When Zr3WO8 (P1) is calculated with CHGNet 0.3.0 (machine-learned potential), the atomic volume is 12.3 A^3/atom.

When LaLi2In (Fm-3m) (at 0.5 gigapascals) is calculated with PET-OMat-S (machine-learned potential), the atomic volume is 22.3 A^3/atom.

When Mo3TaS8 (P-6m2) is calculated with rev-vdW-DF2, the atomic volume is 18.2 A^3/atom.

When ordered In0.75Ga0.125Al0.125N (Pm) (at 12 gigapascals) is calculated with GFN1-xTB (tight binding), the atomic volume is 14.4 A^3/atom.

When ScBiO3 (R3c) is calculated with DFT (PBE), the atomic volume is 14.1 A^3/atom. In experiments on ScBiO3 (C2), the volume is 13.73 Å³/atom (diffraction).

When rhombohedral As is calculated with DFT (PBE), the atomic volume is 22.8 A^3/atom. Experiment gives it a volume of 21.53 Å³/atom (diffraction).

When AsPN2I4 (Cm) is calculated with PBE+D3(BJ), the atomic volume is 34.1 A^3/atom.

We ran GFN1-xTB (tight binding) on ordered CoNiGe0.5Si1.5 (Pm) (+0.8% biaxial strain parallel to (001)) and found that its atomic volume is 13.0 A^3/atom.